crystal & symmetry & case & functional & remark & result & experiment \\
\hline
orthorhombic CoNiCu & Imm2, #44 & - & DFT-PBE & - & electronic density of states near the Fermi level (within about 0.2 eV) 1.141 states/eV per atom; average electron speed at the Fermi level 2.407 10⁵ m/s; spin polarization near the Fermi level -73.04 %; largest local spin magnetic moment μ$_{spin}$ 1.639 μ_B & - \\
monoclinic ZrMoSe$_4$ & Cm, #8 & - & PBE+D3(BJ) & - & electronic density of states near the Fermi level (within about 0.2 eV) 0.570 states/eV per atom & - \\
cubic CrAu$_3$(111) surface & Pm$\bar{3}$m, #221 & 7.0 Å thick & DFT-r2SCAN & doubtful & electronic density of states near the Fermi level (within about 0.2 eV) 0.438 states/eV per atom & - \\
tetragonal FeCoPd(110) surface & I4mm, #107 & 5.8 Å thick & DFT-PBEsol & - & electronic density of states near the Fermi level (within about 0.2 eV) 1.083 states/eV per atom; spin polarization near the Fermi level -70.48 %; largest local spin magnetic moment μ$_{spin}$ 2.946 μ_B & - \\
rhombohedral Li$_2$Si(11$\bar{2}$0) surface & R$\bar{3}$m, #166 & 6.5 Å thick & DFT (LDA) & - & electronic density of states near the Fermi level (within about 0.2 eV) 0.249 states/eV per atom & - \\
MnP-type platinum monogermanide(001) surface & Pnma, #62 & 6.2 Å thick & DFT (LDA) & doubtful & electronic density of states near the Fermi level (within about 0.2 eV) 0.520 states/eV per atom & - \\
Ti2PBr & P-6m2 & (11-20) surface, 6.7 Å film & DFT-PBE & - & electronic density of states near the Fermi level (within about 0.2 eV) 1.017 states/eV per atom & - \\
orthorhombic ordered CuIn$_{0.5}$Al$_{1.5}$(110) surface & Fmm2, #42 & 6.6 Å thick & PW91 & doubtful & electronic density of states near the Fermi level (within about 0.2 eV) 0.312 states/eV per atom & - \\
orthorhombic ordered PtIn$_{1.5}$Al$_{0.5}$(010) surface & Cmmm, #65 & 6.3 Å thick & DFT (LDA) & - & electronic density of states near the Fermi level (within about 0.2 eV) 0.470 states/eV per atom & - \\
Sn4As3 & R-3m & (10-11) surface, 3.5 Å film & DFT-PBE & doubtful & electronic density of states near the Fermi level (within about 0.2 eV) 0.353 states/eV per atom & - \\
simple cubic Ge & Pm-3m & (111) surface, 7.7 Å film & DFT-PBE & - & electronic density of states near the Fermi level (within about 0.2 eV) 0.488 states/eV per atom & - \\
alpha-manganous sulfide & Fm$\bar{3}$m, #225 & - & revPBE & not the ground state & electronic density of states near the Fermi level (within about 0.2 eV) 0.481 states/eV per atom; average electron speed at the Fermi level 4.976 10⁵ m/s; spin polarization near the Fermi level 0.47 %; largest local spin magnetic moment μ$_{spin}$ 4.117 μ_B & ordered moment 4.54 μB (for Mn, at 4.2 K, by neutron diffraction) \\
tetragonal SnCuO$_2$ & P4mm, #99 & - & r2SCAN+SOC & doubtful & electronic density of states near the Fermi level (within about 0.2 eV) 0.296 states/eV per atom & - \\
monoclinic SrCa$_5$(100) surface & C2/m, #12 & 6.5 Å thick & DFT-r2SCAN & doubtful & electronic density of states near the Fermi level (within about 0.2 eV) 1.333 states/eV per atom & - \\
TiNbO$_4$ & - & (100)-oriented film, ~10 Å thick ({110} of the parent tetragonal lattice), outermost O replaced by Se & AM05 & - & electronic density of states near the Fermi level (within about 0.2 eV) 0.521 states/eV per atom; spin polarization near the Fermi level 13.74 %; largest local spin magnetic moment μ$_{spin}$ 0.502 μ_B & - \\
hcp aluminium(11$\bar{2}$0) surface & P6$_3$/mmc, #194 & 21.5 Å thick & DFT-PBE & - & electronic density of states near the Fermi level (within about 0.2 eV) 0.457 states/eV per atom & - \\
tetragonal La$_2$Ni$_2$In(101) surface & P4/mbm, #127 & 5.2 Å thick & DFT-r2SCAN & - & electronic density of states near the Fermi level (within about 0.2 eV) 0.883 states/eV per atom & - \\
orthorhombic CrZn$_2$Te$_3$(010) surface & Imm2, #44 & 13.2 Å thick & DFT-PBE & - & electronic density of states near the Fermi level (within about 0.2 eV) 0.433 states/eV per atom; spin polarization near the Fermi level 100 %; largest local spin magnetic moment μ$_{spin}$ 3.617 μ_B & - \\
Cu2Sb-type manganese aluminum germanide & - & - & DFT-PBEsol & - & electronic density of states near the Fermi level (within about 0.2 eV) 0.564 states/eV per atom; spin polarization near the Fermi level -37.52 %; largest local spin magnetic moment μ$_{spin}$ 1.808 μ_B & ordered moment 1.7 μB (Cu2Sb type, for Mn, M(I) site) \\
orthorhombic nickel monosilicide & Pmmn, #59 & - & DFT (LDA) & - & electronic density of states near the Fermi level (within about 0.2 eV) 0.272 states/eV per atom; average electron speed at the Fermi level 5.907 10⁵ m/s & - \\
iron rhodium & - & (110)-oriented film, slab thickness of about 10 Å & DFT-PBE & - & electronic density of states near the Fermi level (within about 0.2 eV) 0.820 states/eV per atom; spin polarization near the Fermi level -63.86 %; largest local spin magnetic moment μ$_{spin}$ 3.233 μ_B & - \\
rhombohedral Ge$_3$C(11$\bar{2}$0) surface & R3m, #160 & 7.2 Å thick & DFT-PBEsol & - & electronic density of states near the Fermi level (within about 0.2 eV) 0.245 states/eV per atom & - \\
orthorhombic NiZnSn$_8$(100) surface & C222, #21 & 9.7 Å thick & DFT-PBEsol & - & electronic density of states near the Fermi level (within about 0.2 eV) 0.491 states/eV per atom & - \\
B1 titanium(IV) carbide(110) surface & - & 4.6 Å thick & DFT-PBE & - & electronic density of states near the Fermi level (within about 0.2 eV) 0.517 states/eV per atom & - \\
hcp hafnium metal(10$\bar{1}$0) surface & - & 5.5 Å thick & revPBE & - & electronic density of states near the Fermi level (within about 0.2 eV) 1.461 states/eV per atom & - \\
TiNbC2 & R-3m & - & DFT-PBEsol & - & electronic density of states near the Fermi level (within about 0.2 eV) 0.310 states/eV per atom; average electron speed at the Fermi level 6.214 10⁵ m/s & - \\
B2 CoFe(110) surface & - & 11.9 Å thick & PW91 & - & electronic density of states near the Fermi level (within about 0.2 eV) 0.665 states/eV per atom; spin polarization near the Fermi level -51.79 %; largest local spin magnetic moment μ$_{spin}$ 2.854 μ_B & - \\
TaNbAsP & Imm2 & (010) surface, 5.1 Å film & optB88-vdW & - & electronic density of states near the Fermi level (within about 0.2 eV) 0.961 states/eV per atom & - \\
MoSiC2 & P63mc & (11-20) surface, 7.8 Å film & DFT-PBE & - & electronic density of states near the Fermi level (within about 0.2 eV) 0.503 states/eV per atom & - \\
hexagonal LaYAl$_6$ & P$\bar{6}$m2, #187 & - & DFT-PBE & - & electronic density of states near the Fermi level (within about 0.2 eV) 0.333 states/eV per atom & - \\
orthorhombic PdNiSi$_2$(010) surface & Pmn2$_1$, #31 & 5.4 Å thick & WC & - & electronic density of states near the Fermi level (within about 0.2 eV) 0.727 states/eV per atom & - \\
NaCl-type scandium monoantimonide(001) surface & - & 5.9 Å thick & DFT-PBEsol & doubtful & electronic density of states near the Fermi level (within about 0.2 eV) 0.141 states/eV per atom & - \\